Calculated properties

## Ba3In2O6 in #139, zirconium atom occupying an indium lattice site, 1 in 6
PBEsol results
theoretical max. energy gap near EF: 1.074 eV
theoretical energy separation between the highest filled and lowest empty states: 0.000 eV
experiment: undoped Ba3In2O6 (tetragonal, I4/mmm): band gap 2.8 eV (powder)

## Ti2Ge in #129
r²SCAN results
E_f: -0.65 eV per atom

## MgSc2Pt2 in #127, neutral missing scandium atom, 30-atom cell
optPBE-vdW results
DOS near EF (about ±0.4 eV): 0.695 states/eV per atom

## Sc4Ir2Si, (0001) film, about 15 Å thick (on the ordered crystal's own axes), with Y for the outermost Sc
HSE06 results
theoretical energy gap: 0.00 eV

## Fe2PtPdNi2 in #123, (101) slab, 5.1 Å film
HSE12s results
remark: doubtful: the run may have ended in a false, metastable or unconverged electronic or spin state
work function Φ: 4.26 eV

## CdHg6SeTe4S2 in #8
r²SCAN-L results
remark: doubtful: it includes the strain energy of another functional's geometry
E_f: -0.20 eV per atom

## PtGe2 (platinum digermanide) in #225, (111) slab, 10.4 Å film
TM results
work function Φ: 4.40 eV

## Hf2Rh2In in #127, (100) slab, 7.5 Å film
HSE06 results
work function Φ: 3.81 eV

## Ga2STe2 in #44, (100) slab, 8.2 Å film
HSE06 results
theoretical energy gap: 2.35 eV

## SrY2Ni4Ga2 in #12, (110) slab, 7.6 Å film
vdW-DF2 results
remark: doubtful: it includes the strain energy of another functional's geometry
surface energy per unit area: 0.99 J/m^2

## ordered Hf4.5Ti0.5In in #123, neutral titanium-on-indium antisite, 24-atom cell, from the pure elements
PBEsol results
energy of formation: 1.23 eV

## WGa4 in Im-3m, Mn substituting for W, 1 in 5
r²SCAN results
lattice parameter a: 5.780 angstrom
mean distance between the dopant and its 8 nearest neighbours: 2.437 angstrom
atomic volume change ΔΩ/Ω0: -3.315 %

## lutetium cobalt oxide perovskite, (100) slab, 5.4 Å film
HSE06 results
theoretical minimum vertical band gap: 2.859 eV

## ordered CaFeO2Br0.5Cl0.5 in #8
PBEsol results
E_f: -1.95 eV per atom

## ordered CdAs0.75P1.25 in #1
r²SCAN results
me*: 0.53 m_e

## Pu2Pt2In in #127, (100) slab, 3.8 Å film
PBEsol results
remark: not the ground state
surface energy per unit area: 1.41 J/m^2

## ordered Sc0.1Ga0.1Al0.8N in #8
PET-MAD-S 1.6 (machine-learned potential) results
incompressibility: 189 GPa

## ordered Ge0.75Si0.25 in #160, indium atom occupying a germanium lattice site (site 1 of 6), 1 in 24
r²SCAN results
remark: doubtful
total spin magnetic moment of the cell: 0.481 μ_B
maximum local spin moment: 0.046 μ_B

## ordered In0.25Al0.75P0.5As0.5 in #160, (11-20) slab, 4.0 Å film
MACE-MPA-0+D3(BJ) (machine-learned potential) results
surface energy per unit area: 0.80 J/m^2

## Ru2IrNiAl4 in #166, neutral missing aluminum atom (14-fold site), 32-atom cell, from the pure elements
BLYP results
remark: doubtful: it includes the strain energy of another functional's geometry
energy of formation: 2.75 eV

## CuNbO3 in #2, zinc atom occupying a copper lattice site, 1 in 6
HSE06 results
theoretical max. energy gap near EF: 1.253 eV
theoretical energy separation between the highest filled and lowest empty states: 1.253 eV
total spin magnetic moment of the cell: 1 μ_B
maximum local spin moment: 0.240 μ_B
experiment: undoped CuNbO3 (monoclinic, C2/m): band gap 2.0 eV

## Na5BrI4 in I4/mmm, (110) surface, 12.7 Å film
PBEsol results
surface energy per unit area: 0.11 J/m^2

## rhombohedral perovskite lanthanum aluminium oxide, tungsten atom occupying an aluminum lattice site, 1 in 8
HSE12s results
theoretical max. energy gap near EF: 3.357 eV
theoretical energy separation between the highest filled and lowest empty states: 2.349 eV
total spin magnetic moment of the cell: 3 μ_B
experiment: undoped LaAlO3 (perovskite, R-3c): band gap 5.6 eV

## Fr2TlAlF6 in #225
HISS results
theoretical minimum vertical band gap: 7.323 eV
harmonic average of the effective mass of holes over crystal directions: 3.438 m_e